Q: What does PET-OMAD-S (machine-learned potential) give for L12 ScGa3 (space group Pm-3m, No. 221)?
A: The cell volume per atom is 16.5 A^3/atom.
When it is measured, the volume is 17.17 Å³/atom (diffraction).

Q: What does r2SCAN meta-GGA give for GaAl2As3 (space group P3m1, No. 156)?
A: The cell volume per atom is 22.9 A^3/atom.